Relaxed structures from a DFT study of vanadium (V, which isn't a vacancy) on Ta's site in LiTaO3 (R3c)

They can include metastable forms and reference structures, such as a clean host or a free molecule. Learned potentials proposed many of the starting structures, and made any amorphous part.

A periodic cell (Li16O48Ta15V, charge -1, net moment 1 μB), relaxed in DD-RSH-CAM with forces of up to 0.11 eV/Å left:
80
Lattice="5.1374 -8.8982 0 -5.1374 -8.8982 0 -5.1374 -2.9661 -9.201" pbc="T T T"
Li -5.145 -11.839 -9.2
Li -7.663 -7.419 -9.194
Li -2.574 -7.431 -9.195
Li 0.016 -11.871 -9.019
Ta -5.133 -14.833 -8.477
Ta -7.736 -10.381 -8.471
Ta -2.53 -10.416 -8.451
Ta -5.131 -5.91 -8.469
O -4.174 -19.531 -7.492
O -4.137 -16.128 -7.506
O -6.763 -15.053 -7.518
O -1.633 -15.073 -7.529
O -4.517 -13.31 -7.509
O -6.687 -11.667 -7.52
O -1.503 -11.635 -7.48
O -4.181 -10.617 -7.511
O -7.09 -8.852 -7.518
O -1.956 -8.847 -7.517
O -4.125 -7.227 -7.513
O -4.57 -4.414 -7.495
Li -2.461 -13.313 -6.851
Li -0.008 -8.99 -6.853
Li -5.138 -8.9 -6.908
Li -2.636 -4.414 -6.892
Ta -2.567 -16.315 -6.188
Ta -5.14 -11.865 -6.191
V 0.062 -11.862 -6.153
Ta -2.566 -7.419 -6.191
O -3.616 -3.202 -5.259
O -3.565 -17.599 -5.206
O -3.168 -14.786 -5.226
O -6.183 -13.136 -5.225
O -1.035 -13.095 -5.207
O -3.537 -12.083 -5.199
O -5.75 -10.33 -5.225
O -0.58 -10.34 -5.208
O -3.575 -8.705 -5.214
O -6.077 -7.637 -5.214
O -0.952 -7.636 -5.214
O -3.188 -5.881 -5.23
Li -0.011 -14.775 -4.646
Li -2.522 -10.407 -4.629
Li 2.547 -10.385 -4.61
Li 0.028 -5.937 -4.544
Ta -2.512 -13.332 -3.923
Ta -0.027 -8.955 -3.924
Ta -5.134 -8.897 -3.881
Ta -2.578 -4.473 -3.884
O -1.979 -2.915 -2.951
O -1.623 -18.021 -2.916
O -1.544 -14.641 -2.915
O -4.181 -13.597 -2.937
O 0.937 -13.573 -2.919
O -1.964 -11.82 -2.893
O -4.136 -10.19 -2.906
O 1.014 -10.187 -2.902
O -1.637 -9.134 -2.912
O -4.514 -7.377 -2.912
O 0.588 -7.383 -2.932
O -1.575 -5.728 -2.923
Li -0.004 -11.865 -2.301
Li -2.543 -7.418 -2.258
Li 2.538 -7.412 -2.297
Li 0.008 -3.009 -2.289
Ta -0.005 -14.842 -1.585
Ta -2.569 -10.379 -1.582
Ta 2.573 -10.384 -1.584
Ta 0.039 -5.944 -1.591
O -1 -16.12 -0.601
O -0.604 -13.305 -0.619
O -3.575 -11.666 -0.599
O 1.562 -11.673 -0.614
O -0.944 -10.607 -0.608
O -3.178 -8.855 -0.61
O 1.974 -8.862 -0.603
O -1.013 -7.214 -0.624
O -3.514 -6.157 -0.612
O 1.641 -6.175 -0.618
O -0.594 -4.408 -0.639
O -0.946 -1.722 -0.618

A periodic cell (Li16O48Ta15V, charge -2, net moment 2 μB), relaxed in DD-RSH-CAM with forces of up to 0.21 eV/Å left:
80
Lattice="5.1374 -8.8982 0 -5.1374 -8.8982 0 -5.1374 -2.9661 -9.201" pbc="T T T"
Li 0.007 -11.861 -9.041
Ta -5.138 -14.832 -8.471
Ta -7.722 -10.382 -8.476
Ta -2.561 -10.397 -8.471
Ta -5.125 -5.921 -8.476
O -4.166 -19.506 -7.532
O -4.138 -16.127 -7.502
O -1.629 -15.076 -7.522
O -6.763 -15.043 -7.507
O -4.51 -13.311 -7.511
O -6.676 -11.67 -7.518
O -1.568 -11.656 -7.532
O -4.199 -10.605 -7.513
O -7.084 -8.852 -7.515
O -1.956 -8.842 -7.524
O -4.125 -7.239 -7.512
O -4.527 -4.436 -7.526
Li -2.454 -13.321 -6.858
Li -0.02 -9.007 -6.854
Li -5.138 -8.9 -6.912
Li -2.649 -4.379 -6.842
Ta -2.572 -16.316 -6.186
Ta -5.131 -11.873 -6.183
V 0.004 -11.868 -6.218
Ta -2.565 -7.416 -6.182
O -3.558 -17.608 -5.203
O -3.193 -14.805 -5.215
O -6.127 -13.162 -5.216
O -1.062 -13.183 -5.186
O -3.524 -12.071 -5.199
O -5.749 -10.335 -5.217
O -0.609 -10.289 -5.185
O -3.572 -8.711 -5.208
O -6.079 -7.639 -5.209
O -0.948 -7.624 -5.209
O -3.19 -5.908 -5.212
O -3.468 -3.229 -5.184
Li 0.001 -14.782 -4.643
Li -2.521 -10.402 -4.629
Li 2.531 -10.411 -4.638
Li 0.003 -5.934 -4.518
Ta -2.494 -13.343 -3.928
Ta -0.035 -8.968 -3.931
Ta -5.137 -8.9 -3.882
Ta -2.611 -4.39 -3.925
O -1.62 -18.012 -2.907
O -1.551 -14.651 -2.89
O -4.183 -13.584 -2.933
O 0.941 -13.575 -2.896
O -1.952 -11.815 -2.898
O -4.138 -10.191 -2.903
O 1.016 -10.189 -2.89
O -1.636 -9.12 -2.89
O -4.512 -7.382 -2.908
O 0.604 -7.373 -2.935
O -1.555 -5.727 -2.935
O -1.941 -2.911 -2.897
Li 0 -11.866 -2.306
Li -2.526 -7.381 -2.284
Li 2.515 -7.403 -2.284
Li 0.015 -3.016 -2.287
Ta 0 -14.837 -1.582
Ta -2.566 -10.38 -1.586
Ta 2.575 -10.387 -1.581
Ta 0.005 -5.935 -1.639
O -1.004 -16.117 -0.605
O -0.607 -13.303 -0.609
O -3.573 -11.682 -0.614
O 1.563 -11.671 -0.603
O -0.945 -10.608 -0.602
O -3.183 -8.867 -0.605
O 1.956 -8.856 -0.618
O -1.021 -7.22 -0.639
O -3.508 -6.151 -0.615
O 1.625 -6.171 -0.633
O -0.601 -4.401 -0.636
O -0.946 -1.707 -0.601
Li -0.012 -8.86 -0.007
Li -2.517 -4.452 0
Li 2.549 -4.484 -0.002

A periodic cell (Li16O48Ta15V, charge -3, net moment 3 μB), relaxed in DD-RSH-CAM with forces of up to 0.13 eV/Å left:
80
Lattice="5.1374 -8.8982 0 -5.1374 -8.8982 0 -5.1374 -2.9661 -9.201" pbc="T T T"
Li 0.003 -11.862 -8.975
Ta -5.139 -14.833 -8.473
Ta -7.716 -10.369 -8.476
Ta -2.576 -10.4 -8.474
Ta -5.116 -5.929 -8.475
O -4.166 -19.434 -7.586
O -1.634 -11.688 -7.583
O -4.467 -4.47 -7.587
O -4.131 -16.125 -7.509
O -6.76 -15.054 -7.512
O -1.622 -15.064 -7.507
O -4.517 -13.306 -7.517
O -6.69 -11.668 -7.501
O -4.22 -10.597 -7.515
O -1.956 -8.853 -7.512
O -7.066 -8.837 -7.518
O -4.122 -7.256 -7.512
Li -5.137 -8.901 -6.935
Li -2.413 -13.308 -6.835
Li -0.036 -9.05 -6.835
Li -2.681 -4.341 -6.824
V 0.003 -11.865 -6.257
Ta -2.584 -16.309 -6.179
Ta -5.13 -11.887 -6.18
Ta -2.554 -7.407 -6.178
O -3.559 -17.617 -5.213
O -3.226 -14.822 -5.205
O -1.086 -13.272 -5.151
O -6.093 -13.18 -5.201
O -3.511 -12.071 -5.211
O -5.745 -10.343 -5.21
O -0.67 -10.218 -5.151
O -3.571 -8.704 -5.204
O -6.085 -7.64 -5.204
O -0.949 -7.588 -5.198
O -3.195 -5.899 -5.218
O -3.371 -3.205 -5.152
Li 0.005 -14.775 -4.659
Li -2.516 -10.409 -4.653
Li -2.61 -1.514 -4.663
Li 0.002 -5.931 -4.487
Ta -2.481 -13.351 -3.927
Ta -0.043 -8.972 -3.925
Ta -5.138 -8.901 -3.889
Ta -2.61 -4.374 -3.923
O -1.616 -18.018 -2.908
O -4.203 -13.58 -2.933
O 0.928 -13.571 -2.907
O -1.943 -11.809 -2.907
O -4.135 -10.186 -2.905
O 1.019 -10.207 -2.902
O -1.632 -9.1 -2.853
O -4.519 -7.379 -2.913
O 0.619 -7.363 -2.931
O -1.549 -5.749 -2.93
O -1.921 -2.93 -2.854
O -1.577 -14.66 -2.849
Li 0 -11.869 -2.34
Li -2.512 -7.364 -2.271
Li 2.496 -7.396 -2.268
Li 0.021 -3.039 -2.273
Ta 0.003 -5.932 -1.659
Ta 0 -14.845 -1.581
Ta -2.573 -10.376 -1.581
Ta 2.58 -10.383 -1.58
O -0.991 -16.117 -0.595
O -0.601 -13.305 -0.607
O -3.574 -11.702 -0.644
O 1.56 -11.666 -0.599
O -0.948 -10.613 -0.598
O -3.181 -8.872 -0.6
O 1.935 -8.843 -0.649
O -1.013 -7.224 -0.639
O 1.627 -6.165 -0.636
O -3.488 -6.143 -0.644
O -0.606 -4.406 -0.639
O -0.956 -1.701 -0.593
Li -0.023 -8.847 -0.019
Li -2.502 -4.452 -0.013
Li 2.543 -4.502 -0.017

A periodic cell (Li16O48Ta15V, charge -4, net moment 4 μB), relaxed in DD-RSH-CAM with forces of up to 0.10 eV/Å left:
80
Lattice="5.1374 -8.8982 0 -5.1374 -8.8982 0 -5.1374 -2.9661 -9.201" pbc="T T T"
Li -0.004 -11.847 -8.981
Ta -5.122 -14.859 -8.518
Ta -7.717 -10.362 -8.474
Ta -2.555 -10.423 -8.508
Ta -5.12 -5.923 -8.476
O -4.169 -19.43 -7.584
O -1.631 -11.706 -7.579
O -4.46 -4.469 -7.585
O -4.124 -16.139 -7.508
O -6.773 -15.054 -7.509
O -1.625 -15.059 -7.507
O -4.55 -13.322 -7.48
O -6.704 -11.668 -7.5
O -4.229 -10.6 -7.514
O -1.986 -8.868 -7.478
O -7.057 -8.84 -7.511
O -4.136 -7.254 -7.511
Li -5.116 -8.91 -6.939
Li -2.431 -13.31 -6.842
Li -0.05 -9.05 -6.844
Li -2.664 -4.353 -6.836
V 0.001 -11.866 -6.257
Ta -2.589 -16.309 -6.178
Ta -5.104 -11.886 -6.215
Ta -2.526 -7.393 -6.216
O -3.557 -17.619 -5.208
O -3.228 -14.821 -5.204
O -6.094 -13.16 -5.17
O -3.497 -12.069 -5.207
O -5.755 -10.345 -5.203
O -0.674 -10.218 -5.152
O -3.572 -8.68 -5.179
O -6.091 -7.632 -5.202
O -0.935 -7.585 -5.197
O -3.2 -5.891 -5.212
O -1.08 -13.279 -5.147
O -3.383 -3.188 -5.149
Li -2.524 -10.389 -4.668
Li -2.592 -1.514 -4.653
Li -5.12 -5.88 -4.647
Li -0.004 -5.914 -4.498
Ta -2.599 -4.391 -3.966
Ta -2.479 -13.343 -3.925
Ta -0.048 -8.968 -3.925
Ta -5.121 -8.924 -3.931
O -1.629 -18.022 -2.907
O -4.205 -13.577 -2.932
O 0.919 -13.576 -2.907
O -1.932 -11.81 -2.901
O -4.126 -10.203 -2.907
O 1.004 -10.204 -2.9
O -1.637 -9.093 -2.854
O -4.556 -7.4 -2.875
O 0.625 -7.365 -2.926
O -1.549 -5.761 -2.92
O -1.591 -14.658 -2.845
O -1.951 -2.946 -2.829
Li 0.023 -11.877 -2.344
Li -2.526 -7.366 -2.275
Li 2.515 -7.404 -2.266
Li 0.004 -3.039 -2.286
Ta 0 -5.934 -1.657
Ta 0.026 -14.842 -1.618
Ta -2.578 -10.376 -1.58
Ta 2.607 -10.369 -1.618
O -0.999 -16.098 -0.563
O -0.612 -13.305 -0.594
O -3.568 -11.706 -0.639
O 1.559 -11.643 -0.575
O -0.953 -10.603 -0.597
O -3.184 -8.872 -0.599
O 1.923 -8.839 -0.64
O -1.008 -7.229 -0.63
O 1.62 -6.154 -0.63
O -3.474 -6.142 -0.64
O -0.61 -4.404 -0.638
O -0.941 -1.7 -0.595
Li -0.006 -8.85 -0.012
Li 2.56 -4.506 -0.013
Li -2.509 -4.433 -0.034

A periodic cell (Li16O48Ta15V, charge +1, net moment 1 μB), relaxed in DD-RSH-CAM:
80
Lattice="5.1374 -8.8982 0 -5.1374 -8.8982 0 -5.1374 -2.9661 -9.201" pbc="T T T"
Li -2.65 -16.365 -9.191
Li -7.667 -16.325 -9.182
Li -5.136 -11.868 -9.163
Li -0.054 -11.773 -9.175
Ta -5.202 -6.065 -8.602
Ta -5.13 -14.818 -8.478
Ta -7.761 -10.416 -8.447
Ta -2.526 -10.418 -8.439
O -4.197 -19.619 -7.481
O -4.114 -16.116 -7.519
O -6.749 -15.062 -7.511
O -1.605 -15.056 -7.514
O -4.517 -13.299 -7.514
O -6.681 -11.676 -7.516
O -1.484 -11.634 -7.497
O -4.183 -10.615 -7.506
O -7.122 -8.863 -7.517
O -1.959 -8.838 -7.516
O -4.133 -7.196 -7.52
O -4.454 -4.445 -7.424
Li -5.129 -17.837 -6.923
Li -7.647 -13.346 -6.862
Li -2.484 -13.298 -6.9
Li -5.144 -8.915 -6.867
Ta -2.565 -16.32 -6.19
Ta -5.13 -11.847 -6.195
Ta -2.564 -7.416 -6.191
V 0.001 -11.793 -6.007
O -0.924 -13.028 -5.295
O -3.596 -17.594 -5.215
O -3.131 -14.758 -5.231
O -6.192 -13.122 -5.229
O -3.509 -12.098 -5.211
O -0.581 -10.406 -5.234
O -5.738 -10.327 -5.223
O -3.583 -8.69 -5.222
O -0.948 -7.668 -5.204
O -6.081 -7.649 -5.222
O -3.175 -5.855 -5.242
O -3.653 -3.136 -5.227
Li -2.559 -19.252 -4.58
Li -5.139 -14.805 -4.645
Li -2.607 -10.388 -4.569
Li -5.12 -5.926 -4.595
Ta -2.611 -13.341 -3.873
Ta -5.136 -8.885 -3.881
Ta 0.015 -8.874 -3.866
Ta -2.552 -4.481 -3.865
O -1.532 -14.612 -2.956
O -1.616 -18.026 -2.909
O -4.195 -13.572 -2.916
O 0.95 -13.571 -2.921
O -1.955 -11.814 -2.932
O -4.11 -10.181 -2.928
O 1.018 -10.171 -2.909
O -1.611 -9.135 -2.927
O -4.521 -7.361 -2.922
O 0.637 -7.366 -2.909
O -1.555 -5.742 -2.923
O -1.968 -2.912 -2.941
Li -5.138 -11.839 -2.388
Li -2.513 -16.31 -2.259
Li 0.001 -11.863 -2.294
Li -2.593 -7.433 -2.261
Ta -0.003 -14.816 -1.593
Ta -2.565 -10.39 -1.583
Ta 2.571 -10.377 -1.578
Ta 0.023 -6.013 -1.566
O -1.041 -16.096 -0.636
O -0.597 -13.292 -0.626
O -3.595 -11.675 -0.619
O 1.568 -11.67 -0.617
O -0.946 -10.612 -0.614
O -3.187 -8.869 -0.612
O 1.977 -8.855 -0.603
O -1.016 -7.238 -0.619
O -3.535 -6.19 -0.598
O 1.611 -6.147 -0.602
O -0.663 -4.431 -0.634
O -0.927 -1.697 -0.589

A periodic cell (Li16O48Ta15V, charge -3, atomic moments summing to 2.7 μB), relaxed in r2SCAN:
80
Lattice="5.1374 -8.8982 0 -5.1374 -8.8982 0 -5.1374 -2.9661 -9.201" pbc="T T T"
Li -2.594 -7.455 -9.198
Li -7.652 -7.423 -9.193
Li 0.003 -11.865 -8.963
Ta -5.139 -14.833 -8.488
Ta -7.721 -10.378 -8.482
Ta -2.57 -10.4 -8.477
Ta -5.119 -5.921 -8.482
O -4.174 -19.466 -7.54
O -4.152 -16.16 -7.514
O -6.782 -15.018 -7.517
O -1.653 -15.035 -7.519
O -4.476 -13.305 -7.523
O -6.702 -11.709 -7.513
O -1.608 -11.68 -7.539
O -4.234 -10.579 -7.519
O -7.047 -8.835 -7.521
O -1.914 -8.842 -7.524
O -4.129 -7.278 -7.516
O -4.501 -4.45 -7.53
Li -5.139 -8.9 -6.919
Li -2.423 -13.297 -6.819
Li -0.022 -9.05 -6.82
Li -2.689 -4.355 -6.813
V 0.002 -11.863 -6.261
Ta -2.579 -16.306 -6.193
Ta -5.135 -11.887 -6.189
Ta -2.556 -7.409 -6.188
O -3.544 -17.633 -5.211
O -3.248 -14.805 -5.216
O -6.096 -13.207 -5.211
O -1.058 -13.229 -5.173
O -3.503 -12.049 -5.209
O -5.782 -10.335 -5.221
O -0.647 -10.268 -5.172
O -3.557 -8.742 -5.213
O -6.058 -7.61 -5.215
O -0.923 -7.581 -5.212
O -3.217 -5.903 -5.218
O -3.411 -3.199 -5.178
Li 0.005 -14.765 -4.646
Li -2.507 -10.413 -4.638
Li 2.521 -10.414 -4.647
Li 0.004 -5.934 -4.48
Ta -2.482 -13.352 -3.935
Ta -0.038 -8.97 -3.935
Ta -5.139 -8.9 -3.897
Ta -2.611 -4.374 -3.93
O -1.637 -17.987 -2.914
O -1.581 -14.698 -2.872
O -4.212 -13.554 -2.936
O 0.914 -13.55 -2.907
O -1.924 -11.809 -2.904
O -4.15 -10.217 -2.91
O 1.01 -10.227 -2.901
O -1.661 -9.078 -2.878
O -4.481 -7.376 -2.92
O 0.641 -7.372 -2.929
O -1.565 -5.768 -2.935
O -1.887 -2.916 -2.877
Li -0.002 -11.867 -2.313
Li -2.517 -7.366 -2.248
Li 2.5 -7.402 -2.244
Li 0.024 -3.032 -2.247
Ta 0.003 -5.931 -1.656
Ta -0.004 -14.851 -1.592
Ta -2.572 -10.369 -1.597
Ta 2.583 -10.384 -1.592
O -0.974 -16.159 -0.602
O -0.636 -13.302 -0.616
O -3.563 -11.709 -0.627
O 1.575 -11.7 -0.608
O -0.925 -10.584 -0.609
O -3.225 -8.864 -0.605
O 1.921 -8.846 -0.636
O -1.004 -7.25 -0.637
O -3.483 -6.126 -0.634
O 1.648 -6.143 -0.638
O -0.637 -4.402 -0.636
O -0.927 -1.667 -0.601
Li -0.013 -8.854 0

A periodic cell (Li16O48Ta15V, charge +3, atomic moments summing to 0.8 μB), relaxed in r2SCAN:
80
Lattice="5.1374 -8.8982 0 -5.1374 -8.8982 0 -5.1374 -2.9661 -9.201" pbc="T T T"
Li -2.675 -16.307 -9.149
Li -5.069 -11.896 -9.119
Li -2.535 -7.403 -9.137
Ta -7.594 -10.353 -8.566
Ta -5.143 -14.807 -8.486
Ta -5.177 -5.998 -8.52
Ta -2.504 -10.431 -8.447
O -4.394 -4.392 -7.552
O -4.202 -19.417 -7.489
O -4.079 -16.096 -7.516
O -6.746 -15.09 -7.482
O -4.509 -13.283 -7.511
O -6.712 -11.675 -7.511
O -1.42 -11.709 -7.533
O -4.169 -10.613 -7.493
O -1.894 -8.883 -7.498
O -7.071 -8.829 -7.521
O -4.13 -7.254 -7.509
O -1.595 -14.958 -7.417
Li -5.115 -17.635 -6.952
Li -2.601 -13.293 -6.963
Li -7.571 -13.419 -6.85
Li -5.133 -8.91 -6.832
V 0.382 -11.89 -6.599
Ta -2.554 -16.308 -6.172
Ta -5.146 -11.835 -6.181
Ta -2.602 -7.471 -6.19
O -3.547 -3.163 -5.383
O -3.634 -17.643 -5.231
O -3.159 -14.74 -5.188
O -6.185 -13.18 -5.244
O -3.528 -12.094 -5.162
O -0.885 -11.365 -5.161
O -5.799 -10.323 -5.215
O -3.594 -8.763 -5.209
O -0.917 -7.775 -5.218
O -6.064 -7.62 -5.202
O -3.179 -5.905 -5.222
O -0.966 -12.7 -5.12
Li -5.179 -14.823 -4.854
Li 2.54 -10.379 -4.574
Li -5.036 -6.059 -4.45
Li -2.728 -10.39 -4.423
Ta -5.171 -8.9 -3.868
Ta -2.532 -4.51 -3.861
Ta -2.737 -13.348 -3.771
Ta 0.088 -8.733 -3.767
O -1.557 -14.61 -2.965
O 0.905 -13.546 -2.975
O 0.985 -10.229 -2.976
O -1.598 -9.152 -2.963
O -1.962 -2.914 -2.968
O -1.663 -17.999 -2.899
O -1.988 -11.836 -2.855
O -4.133 -10.184 -2.886
O -4.515 -7.352 -2.931
O -1.562 -5.794 -2.89
O -4.322 -13.474 -2.808
O 0.741 -7.292 -2.849
Li -2.614 -7.455 -2.365
Li -0.022 -11.86 -2.298
Li -5.204 -11.74 -2.302
Li -2.462 -16.293 -2.208
Ta 0.008 -14.789 -1.588
Ta 2.536 -10.401 -1.597
Ta -2.562 -10.386 -1.549
Ta 0.024 -5.895 -1.496
O -1.029 -16.12 -0.666
O -0.641 -13.284 -0.619
O -3.584 -11.684 -0.574
O 1.544 -11.709 -0.635
O -0.924 -10.559 -0.586
O 1.952 -8.862 -0.6
O -3.213 -8.818 -0.623
O -0.957 -7.298 -0.612
O -3.49 -6.129 -0.614
O 1.629 -6.108 -0.554
O -0.938 -1.736 -0.636
O -0.728 -4.431 -0.523
Li -5.174 -8.896 -0.33
